Simulation summary

At the SOGGA level, β-O2Pb (P4_2/mnm) (+1.5% uniaxial strain along [100]) (remark: doubtful: the cells may differ in a second way, such as a distortion that only some of them made, so their differences needn't come from the stated change) shows a strain energy of 0.140 meV per atom and a σ_uniaxial (tensile > 0) of 0.625 GPa.
According to GGA-PBEsol, Ge2N2O (Cmc2_1) (-0.8% biaxial strain in the (001) plane) has a static dielectric constant ε0 of 8.
According to DD-r2SCANH, CsSnH (Ama2) (+2.25% shear strain between [010] and [100]) has a calculated E_gap of 1.4 eV.
At the r2SCAN+rVV10 level, ordered Cd0.8Zn0.2S (I-4m2) shows a ΔHf of -0.9 eV/atom.
At the HSE level, GaRh2V (P4/mmm) shows a D(E) averaged from about 0.2 eV below to about 0.2 eV above EF of 0.480 states/eV per atom and an average band velocity magnitude at EF of 6.026 10⁵ m/s.
At the TASK level, MgCdSi2P4 (I-4) shows a calculated E_gap of 2.2 eV.
At the WC level, löllingite (As2Fe) (at 2 GPa) (remark: doubtful: the k-points may have missed a band edge, or a crossing of bands) shows a calculated minimum direct energy gap of 0.525 eV.
At the GGA-PBEsol level, Al2CuPd (Fm-3m) shows a D(E) averaged from about 0.2 eV below to about 0.2 eV above EF of 0.205 states/eV per atom, an average band velocity magnitude at EF of 11.95 10⁵ m/s, a Drude plasma energy ħω_p averaged over directions of 7.551 eV and an orientation-averaged ρλ product of 10.22 10⁻¹⁶ Ω m².
At the DFT-LDA level, Cd4S4SeZn (R3m) shows a directionally averaged hole effective mass (harmonic mean) of 0.232 m_0.
According to DD-PBE0, InLiPtZr (F-43m) (-1% biaxial strain in the (001) plane) has a calculated E_gap of 1.3 eV.
At the r²SCAN level, CaN2Ti (I-42d) shows a cell volume per atom of 14 Å³ per atom. As measured, CaN2Ti (Pmmn) has a volume of 13.41 Å³/atom (293 K, diffraction).
According to GGA-PBEsol, Hg2MgS4Se2Zn3 (Pm) has a ΔHf of -0.6 eV/atom.
At the mTASK level, C-type Lu2O7Si2 shows a calculated E_gap of 8.0 eV. Experiment gives it an optical gap of 7.15 eV (10 K, exciton peak in synchrotron VUV luminescence excitation).
According to GGA-PBEsol, ClCs2I3Sr (Immm) (on the lattice of Cs2CaI3Cl) (remark: without LO-TO splitting) has a maximum zone-center phonon frequency (no LO-TO splitting) of 324 cm-1.
At the SCAN+rVV10 level, BrIK4O (I4mm) shows a calculated minimum direct energy gap of 1.476 eV.
According to N12, BeCd3Se4 (I-42m) (remark: without LO-TO splitting) has a maximum zone-center phonon frequency (no LO-TO splitting) of 482 cm-1.